perovskite bismuth indate (Pna21) by r2SCAN meta-GGA -> ρ_calc 8.73 g/cc, formation energy with respect to competing phases 29 meV per atom, cohesive energy 4.18 eV atom⁻¹
HfCdTeO6 (P-31c) by r2SCANh -> formation energy per atom -2.00 eV atom⁻¹
BaPtC4N4 (Immm) by r2SCAN meta-GGA -> magnetic moment 0.00 μB/atom
TiZnCu2S4 (Pma2) by HSE06 hybrid DFT -> theoretical bandgap 2.85 eV
VKOF3 (Cmc21) by r2SCAN meta-GGA -> magnetic moment 0.00 μB/atom
C15 Fe2Np (Fd-3m) by DFT (PBE) -> formation energy per atom 0.01 eV atom⁻¹
Li3C2N3O (P3m1) by HSE06 hybrid DFT -> theoretical minimum direct band gap 4.10 eV
PtMgBa (Pnma) by DFT (PBE) -> G-modulus 17 GPa, modulus of elasticity 44 GPa
SnMgLiNa (P4/nmm), no spin by r2SCAN meta-GGA -> theoretical bandgap 0.07 eV
Ta2Lu4O11 (C2) by DFT (PBE) -> average volume per atom 12.2 Å³/atom
ZnMo2O16P4 (P-421c) by r2SCAN+U -> ρ_calc 2.48 g/cc, formation energy with respect to competing phases 57 meV per atom
lithium orthotantalate (C2/m) by r2SCAN meta-GGA -> magnetic moment 0.00 μB/atom
Hg3InBr3Cl3 (R-3) by r2SCAN+rVV10 -> average volume per atom 30.1 Å³/atom
LuMg2TaO6 (R3) by HSE06 hybrid DFT -> formation energy per atom -3.10 eV atom⁻¹
Au2P3 (C2/m) by r2SCAN meta-GGA -> ρ_calc 8.42 g/cc, formation energy with respect to competing phases -36 meV per atom, cohesive energy 3.57 eV atom⁻¹, N(E_F) 0.02 per eV per atom
lanthanum copper oxytelluride (P4/nmm) by HSE06 hybrid DFT -> theoretical minimum direct band gap 2.21 eV [measured: band gap = 2.4 eV (powder, optical measurement)]
Bi2Au3K3 (R-3m) by DFT (PBE) -> formation energy per atom -0.38 eV atom⁻¹
LiCdP7 (P321) by r2SCAN meta-GGA -> magnetic moment 0.00 μB/atom
ThSn (Cmcm), no spin by r2SCAN meta-GGA -> average volume per atom 30.4 Å³/atom
KMnC2O6 (P-1) by r2SCAN+U -> magnetic moment 0.00 μB/atom
MoYI4Br2 (C2) by r2SCAN+rVV10 (remark: the magnetic order is undecided) -> highest magnetic moment on any atom 2.22 Bohr magnetons, J_s 0.09 T, min(E_non-FM) − E_FM -7.9 meV per magnetic atom
CuC4N3 (C2/m) by r2SCAN+rVV10 -> magnetic moment 0.00 μB/atom
Eu3O3Br2 (P4/nmm) by DFT (PBE) -> average volume per atom 22.4 Å³/atom
iron tetrafluoride (P42/mnm) by r2SCAN+U -> ρ_calc 3.42 g/cc, formation energy with respect to competing phases 69 meV per atom
WO2I2 (C2/c) by DFT (PBE) -> ρ_calc 5.77 g/cc, formation energy with respect to competing phases -40 meV per atom, cohesive energy 4.71 eV atom⁻¹, N(E_F) 0.15 per eV per atom [measured: WO2I2 (monoclinic): density = 6.39 g/cm³ (298 K)]
InGa2Al2As5 (C2) by HSE06 hybrid DFT -> theoretical minimum direct band gap 1.81 eV
Pt3Ni2La (P6/mmm) by DFT (PBE) -> magnetic moment 0.00 μB/atom
vanadium oxydichloride (C2/c) by r2SCAN+rVV10 -> ρ_calc 3.08 g/cc, formation energy with respect to competing phases -52 meV per atom, cohesive energy 4.59 eV atom⁻¹ [measured: VOCl2 (Immm): density = 2.88 g/cm³ (293 K, pycnometry)]
Li4CuNBr2 (Immm) by r2SCAN meta-GGA -> incompressibility 37 GPa
K2CoVO4(OH) (Cc) by r2SCAN+U -> formation energy per atom -1.94 eV atom⁻¹
LiSrN (P42/mmc) by r2SCAN with spin-orbit coupling -> r2SCAN spin splitting at the valence band maximum 0.000 meV, Rashba parameter at the VBM (r2SCAN) 0.00 eV Å, CBM spin splitting (r2SCAN) 0.000 meV, r²SCAN conduction-band-edge Rashba constant 0.00 eV Å, r2SCAN VBM valley splitting 0.000 meV
BaAg2C4 (P4/mmm) by r2SCAN+rVV10 -> incompressibility 41 GPa